First-principles data

formula; symmetry; system; theory; calculated energy gap [eV]; lab value
Bi1 Sb1 Se1 Te2; R3m; 2D sheet, 2L; LDA; 0.42; -
WMoSi4; C2/m; (100) surface, 15.7 Å film; PBEsol; 0.00; -
C6 Si5 Sn1; Cm; -; HSE06; 1.73; -
Hf1 O3 Sn1; R-3; -; rev-vdW-DF2; 2.30; -
hexagonal WO3; P6/mmm; -; PBEsol+U; 0.59; WO3 (hexagonal, P6/mmm): band gap 2.74 eV (nanostructure, UV-vis diffuse reflectance)
CdHgSe2; P3m1; (11-20) surface, 6.6 Å film; PBE; 1.32; -
Si2 W1; -; (001) surface slab, thickness ≈ 12 Å, As substituted for the outermost Si; PBE+SOC; 0.00; -
Cr5 Si2 V1; P-4m2; -; LDA; 0.00; -
F1 La1 Te1(100) surface; P4/nmm; d_slab = 10.6 Å; HSE06; 2.03; -
ordered Si0.5Ge0.5(11-20) surface; R-3m; film thickness: 7.9 Å, termination: H; LDA; 1.12; Si0.5Ge0.5 (alloy, amorphous): optical gap 1.45 eV (film, hydrogenated a-Si,Ge:H, about 50 at.% Ge, glow discharge, Tauc plot)
Al4 As2 P1 Sb1(010) surface; Cm; d_slab = 8.1 Å; HSE06; 1.69; -
Al4PAsSb2; R3m; -; HSE06; 1.11; -
Hf1 O4 Sn1(001) surface; P2/c; d_slab = 7.9 Å; PBE; 2.15; -
Si1 Sn1 Te1; P4/nmm; 2D sheet, 1 monolayer; LDA (VWN); 0.00; -
Ge2 Pb1 Si1; P-4m2; -; LDA; 0.00; -
ordered Sc0.75In0.25N; Pm-3m; -; HSE06; 1.49; -